| compound | space group | system | method | ionization energy [eV] | expt. |
|---|---|---|---|---|---|
| GaAlO$_3$ | R3c, #161 | (11-20)-oriented surface, 9.8 Å film | RPBE | 6.9 | - |
| HfZrO4 | Pmmn | (100) surface, 5.3 Å film | DFT-LDA | 4.9 | - |
| LiC | Immm, #71 | (100)-oriented surface, 5.4 Å film | optB88-vdW | 6.0 | - |
| WS2 | P63/mmc | sheet, 2 layers | DFT-LDA | 5.4 | WS2 (R3m): ionisation energy 5.74 eV (film, 1 layer) |